Calculated properties

At the AM05 level, monoclinic Zr₄N₃ (No. 12) shows a density of states N(E) averaged over approximately E_F ± 0.4 eV of 0.372 states/eV per atom.
At the HSE06 level, a neutral v_{Nb} center (site 1 of 2) in monoclinic TaNbAsP (No. 9) (32-atom cell, from the pure elements) shows a defect formation enthalpy ΔH_f of 4.64 eV.
At the PBEsol level, the trigonal CdBiSb(112̄0) surface (No. 156) (12.8 Å film) shows a mean nearest-neighbor separation of 2.948 Å, a distance between the top and bottom atomic planes of the slab of 10.88 Å and a minimum nearest-neighbour distance of 2.877 Å.
At the r2SCAN level, a Zn_{In} center (site 3 of 3) in orthorhombic In₃GaP₄ (No. 24) (1 in 12) shows a calculated max. energy gap near E_F of 1.307 eV and a calculated HOMO-LUMO gap of 0.000 eV. In experiments on In0.75Ga0.25P (P63mc), the band gap is 1.6 eV (nanostructure, 10 K, photoluminescence assigned to band-to-band emission).
According to r2SCAN, a neutral Hf_{Pd} center in tetragonal SrHfPd₂ (No. 123) (32-atom cell) has a density of states N(E) averaged over approximately E_F ± 0.4 eV of 0.673 states/eV per atom.
At the MACE-MPA-0 (machine-learned potential) level, Hf substituting for Nb in NbTe4 (C2/c) (1 in 6) shows a substitution energy E_sub of -0.85 eV.
According to EAM (force field), cubic FeW₃ (No. 225) has a lowest ω_opt(Γ) (< 0 if imaginary) of 188.9 1/cm.
At the r2SCAN+D3(BJ) level, Ag substituting for Sb in rhombohedral Sb2Te3 (R-3m) (1 in 14) shows an a of 4.245 Å, a cell length c of 30.76 Å, a mean distance between the dopant and its 6 nearest neighbours of 3.024 Å and a volume change per atom of -2.143 %.